DFT results

Formula; Space group; Method; Volume [A^3/atom]; lab value
Ca3FeAlSi3O12; Ia-3; r2SCAN+U; 10.7; -
Y₄Ga₂Si₅; P2/m; r²SCAN; 20.1; -
CdS; R3m; r2SCAN+rVV10; 25.0; CdS (F-43m): volume = 24.81 Å³/atom (diffraction)
Y₂Mg₂Ru; I4/mmm; r²SCAN; 23.9; -
CaPd₃P; P4/nmm; r²SCAN; 17.6; -
Mg₇In₂Ga₂; C2/m; r²SCAN; 21.8; -
Ba₃Pb₂BiO₉; P1̄; r²SCAN; 16.0; -
Y₄RhPd₃; Pmm2; r²SCAN; 22.0; -
Gd₃Pt₄; R3̄; r²SCAN; 21.0; -
Zn7Al6; R-3m; r²SCAN; 15.4; -
CoRuP₄; P2/m; r²SCAN; 13.8; -
Li4Ag4Al; I4/mmm; r²SCAN; 15.9; -
HfNbB₄; P6/mmm; r²SCAN; 9.5; -
Ti4AgAu; P4/mmm; r²SCAN; 17.0; -
ScHfV₂O₆; P1; r2SCAN+U; 11.3; -
Sc₂Rh₅Sb; Pbam; r²SCAN; 15.6; -